Simulation summary

Calculations on MgSc3Fe2 [P4/mmm] with PBEsol+DMFT yield a theoretical band gap of 0.0 eV.

Calculations on pyrite-type GeN2 [Pa-3, No. 205] (at 20 GPa) with DD-r2SCANH yield a theoretical band gap of 4.9 eV.

With DFT-HSE06, we obtain for Ba3Zr2PbO9 [P-3m1] a theoretical band gap of 4.4 eV.

Calculations on Pb2TiS3Se3 [P3m1, No. 156] with HSE06+D3(BJ) yield a theoretical band gap of 0.4 eV.

Calculations on CuRhPt4Al6 [I4/mmm, No. 139] with HISS yield a theoretical band gap of 0.0 eV.

Calculations on CoFe3Cu [P2/m, No. 10] with AM05 yield a theoretical band gap of 0.0 eV.

When TiO2 (I41/amd) is measured, the band gap is 3.2 eV (anatase). With mBJ, we obtain for anatase (TiO2) a theoretical band gap of 3.1 eV.

With rev-vdW-DF2, we obtain for HfZrCo2Cd [C2] a theoretical band gap of 0.0 eV.

Calculations on PtP2 [Pa-3, No. 205] (on the lattice of PtAs2) with HISS+SOC yield a theoretical band gap of 1.3 eV.

With DFT-r2SCAN, we obtain for Al3N2As [P3m1, No. 156] a theoretical band gap of 0.0 eV.

Calculations on IrRhSn4 [P4/mmm, No. 123] with HSEsol+SOC yield a theoretical band gap of 0.0 eV.

Calculations on KBaSeCl [P4/mmm, No. 123] with rSCAN yield a theoretical band gap of 2.7 eV.

Calculations on GeSn2 [P3m1, No. 156] (+3% uniaxial strain along [0001]) with DFT-HSE06 yield a theoretical band gap of 0.0 eV.

With DFT-HSE06, we obtain for GaAl6BN8 [P-4m2, No. 115] (+2% biaxial strain in the (001) plane, other dimensions held) a theoretical band gap of 4.3 eV.

Calculations on Hf4N [Pm-3m, No. 221] (-2.25% uniaxial strain along [001], other dimensions held) with DFT-HSE06 yield a theoretical band gap of 0.0 eV.

As measured, unstrained RuB2 (orthorhombic layered, puckered boron honeycomb, Pmmn) has a band gap of 0 eV (metallic, no gap). With DFT-HSE06, we obtain for RuB2 [Pmmn, No. 59] (+1% biaxial strain in the (010) plane) a theoretical band gap of 0.0 eV.